Ba3P3O10Cl [Pca21], at the r2SCAN geometry | r2SCAN0 | theoretical minimum direct band gap 8.12 eV
Pb3(B3O7)(NO3) [Pnma] | HSE06, corrected for spin-orbit coupling | theoretical minimum direct band gap 4.32 eV
La4Cu6MnS10 [P-1] | vdW-DF3-opt2 | theoretical minimum direct band gap 1.25 eV
SrHI3O9 [P21/c], on the r2SCAN structure | HSE06 with spin-orbit coupling | theoretical minimum direct band gap 4.53 eV
ThOTe [P4/nmm] | r2SCANh (remark: it relaxed far from the starting structure) | theoretical minimum direct band gap 1.59 eV; vs expt.: optical gap = 1.45 eV (at an unstated temperature, by optical absorption, on a single crystal)
B6P [R-3m] | hybrid DFT (HSE06) | theoretical minimum direct band gap 3.48 eV
WCl4 [C2/m] | HSE06, corrected for spin-orbit coupling | theoretical minimum direct band gap 1.45 eV
ThOSe [P4/nmm] | vdW-DF-cx | theoretical minimum direct band gap 0.69 eV; vs expt.: band gap = 1.65 eV (single crystal, single-crystal optical absorption)